{"compound": "WTi₃O₈", "space_group": "C2/m", "method": "DFT-LDA", "average DOS within approximately ±0.4 eV of the Fermi level [states/eV per atom]": 0.470, "largest local spin magnetic moment μ_spin [Bohr magnetons]": 0.000}
{"compound": "CoNiAl₄", "space_group": "P4/nmm", "method": "WC", "average DOS within approximately ±0.4 eV of the Fermi level [states/eV per atom]": 0.558}
{"compound": "Pd6Si2Ge", "space_group": "P3", "method": "GGA-PBEsol", "average DOS within approximately ±0.4 eV of the Fermi level [states/eV per atom]": 0.206, "energy relative to the P-6 ordering [meV per atom]": 18.04}
{"compound": "Ir₅Pd₃Pb₂Ge₂", "space_group": "Pmm2", "system": "at 4.5 GPa", "method": "r2SCAN+rVV10", "average DOS within approximately ±0.4 eV of the Fermi level [states/eV per atom]": 0.576}
{"compound": "Fe₆Co₅Ni", "space_group": "Cmmm", "system": "+1% biaxial strain in the (100) plane", "method": "GGA-PBE", "average DOS within approximately ±0.4 eV of the Fermi level [states/eV per atom]": 0.857, "spin polarization near the Fermi level [%]": -64.95, "largest local spin magnetic moment μ_spin [Bohr magnetons]": 2.785, "E(ε) − E(0) [meV per atom]": 1.397, "⟨σ_∥⟩ (tension positive) [GPa]": 2.000}
{"compound": "Ba₃RhVO₇", "space_group": "I4mm", "method": "r2SCAN meta-GGA", "average DOS within approximately ±0.4 eV of the Fermi level [states/eV per atom]": 0.310, "spin polarization near the Fermi level [%]": -15.72, "largest local spin magnetic moment μ_spin [Bohr magnetons]": 0.223}
{"compound": "NbWTi2O8", "space_group": "Pm", "system": "-1% biaxial strain in the (001) plane", "method": "r2SCAN meta-GGA", "average DOS within approximately ±0.4 eV of the Fermi level [states/eV per atom]": 0.394, "E(ε) − E(0) [meV per atom]": 1.956, "⟨σ_∥⟩ (tension positive) [GPa]": -2.972}
{"compound": "NbWMo2Se8", "space_group": "P-6m2", "system": "+1.5% uniaxial strain along [1-100]", "method": "rev-vdW-DF2", "average DOS within approximately ±0.4 eV of the Fermi level [states/eV per atom]": 0.244}
{"compound": "RuCo₂PdSi₈", "space_group": "R3m", "method": "GGA-PBE", "average DOS within approximately ±0.4 eV of the Fermi level [states/eV per atom]": 0.342}
{"compound": "CrMnPGe", "space_group": "Cm", "system": "-3% uniaxial strain along [100]", "method": "DFT-LDA", "remark": "doubtful", "average DOS within approximately ±0.4 eV of the Fermi level [states/eV per atom]": 0.870, "largest local spin magnetic moment μ_spin [Bohr magnetons]": 0.999}
{"compound": "CuZn₆O₇", "space_group": "R3m", "method": "GGA-PBEsol", "remark": "doubtful", "average DOS within approximately ±0.4 eV of the Fermi level [states/eV per atom]": 0.210}
{"compound": "Ba₂LaAg₃O₇", "space_group": "Pmmm", "system": "on the lattice of Ba2LaCu3O7", "method": "GGA-PBE", "remark": "doubtful", "average DOS within approximately ±0.4 eV of the Fermi level [states/eV per atom]": 0.139}
{"compound": "Ta₂NbCo₉", "space_group": "P-3m1", "system": "+3% uniaxial strain along [11-20], other dimensions held", "method": "DFT-LDA", "average DOS within approximately ±0.4 eV of the Fermi level [states/eV per atom]": 1.220}
{"compound": "PdNi₂Si₃", "space_group": "P4mm", "method": "GGA-PBE", "average DOS within approximately ±0.4 eV of the Fermi level [states/eV per atom]": 0.277}
{"compound": "W4GaS8", "space_group": "F-43m", "system": "-0.75% biaxial strain in the (001) plane", "method": "GFN1-xTB (tight binding)", "remark": "doubtful: the average over energy may be far from the value at the Fermi level itself, and can even change the other way", "average DOS within approximately ±0.4 eV of the Fermi level [states/eV per atom]": 0.390}
{"compound": "Hf₂ZrNbO₈", "space_group": "P-4m2", "method": "WC", "remark": "doubtful", "average DOS within approximately ±0.4 eV of the Fermi level [states/eV per atom]": 0.261}
{"compound": "HfVO₄", "space_group": "Pc", "system": "+2% biaxial strain in the (001) plane, other dimensions held", "method": "GGA-PBEsol", "average DOS within approximately ±0.4 eV of the Fermi level [states/eV per atom]": 0.364, "spin polarization near the Fermi level [%]": 98.19, "largest local spin magnetic moment μ_spin [Bohr magnetons]": 0.778, "E(ε) − E(0) [meV per atom]": 11.84, "⟨σ_∥⟩ (tension positive) [GPa]": 9.177}
{"compound": "vesignieite (BaH₂Cu₃V₂O₁₀)", "space_group": "C2/m", "method": "GGA-PBEsol", "average DOS within approximately ±0.4 eV of the Fermi level [states/eV per atom]": 0.386}
{"compound": "WZrS₂Te₂", "space_group": "Pm", "system": "on the lattice of WMoS2Te2", "method": "r2SCAN+rVV10", "average DOS within approximately ±0.4 eV of the Fermi level [states/eV per atom]": 0.284}
{"compound": "La₃Pt₃As₄", "space_group": "I-43d", "method": "AM05", "average DOS within approximately ±0.4 eV of the Fermi level [states/eV per atom]": 0.811}
{"compound": "W₃Mo₂Si₁₀", "space_group": "C2/m", "system": "+2% uniaxial strain along [010]", "method": "GGA-PBE", "average DOS within approximately ±0.4 eV of the Fermi level [states/eV per atom]": 0.129}
{"compound": "Ti2CoNiGe2", "space_group": "Pmn21", "method": "r2SCAN meta-GGA", "average DOS within approximately ±0.4 eV of the Fermi level [states/eV per atom]": 0.675}
{"compound": "Fe₃CoNi₈", "space_group": "P2/m", "system": "+2.25% uniaxial strain along [001]", "method": "rVV10", "average DOS within approximately ±0.4 eV of the Fermi level [states/eV per atom]": 0.873, "spin polarization near the Fermi level [%]": -56.43, "largest local spin magnetic moment μ_spin [Bohr magnetons]": 2.852}
{"compound": "CuMnSb", "space_group": "I-4m2", "method": "DFT-LDA", "average DOS within approximately ±0.4 eV of the Fermi level [states/eV per atom]": 0.321, "largest local spin magnetic moment μ_spin [Bohr magnetons]": 4.332, "expt.": "CuMnSb (cubic half-Heusler, F-43m): ordered moment 3.95 μB (for Mn)"}
{"compound": "Nb2SSe3", "space_group": "P-3m1", "system": "on the lattice of Mo2SSe3", "method": "r2SCAN+rVV10", "remark": "doubtful", "average DOS within approximately ±0.4 eV of the Fermi level [states/eV per atom]": 0.699}
{"compound": "HfTaNbZrO₈", "space_group": "Cmm2", "method": "TPSS", "remark": "doubtful", "average DOS within approximately ±0.4 eV of the Fermi level [states/eV per atom]": 0.500}
{"compound": "B₃N₂As", "space_group": "P-6m2", "method": "vdW-DF", "average DOS within approximately ±0.4 eV of the Fermi level [states/eV per atom]": 0.132}
{"compound": "Pd₄GeSi", "space_group": "Pmmn", "method": "GGA-PBE", "average DOS within approximately ±0.4 eV of the Fermi level [states/eV per atom]": 0.472}
{"compound": "RhIrO4", "space_group": "Pmn21", "system": "+1.5% uniaxial strain along [100]", "method": "GGA-PBEsol", "average DOS within approximately ±0.4 eV of the Fermi level [states/eV per atom]": 0.512, "E(ε) − E(0) [meV per atom]": 3.378, "σ (uniaxial, tension positive) [GPa]": 7.118}
{"compound": "W₂ReO₉", "space_group": "Cmmm", "method": "DFT-LDA", "remark": "doubtful", "average DOS within approximately ±0.4 eV of the Fermi level [states/eV per atom]": 0.151}
{"compound": "Hf₂Ta₅C₇", "space_group": "I4/mmm", "system": "+2% uniaxial strain along [110]", "method": "GGA-PBE", "average DOS within approximately ±0.4 eV of the Fermi level [states/eV per atom]": 0.294, "E(ε) − E(0) [meV per atom]": 8.341, "σ (uniaxial, tension positive) [GPa]": 11.21}
{"compound": "Hf₅Se₆Te₄", "space_group": "P3m1", "method": "rev-vdW-DF2", "average DOS within approximately ±0.4 eV of the Fermi level [states/eV per atom]": 0.206}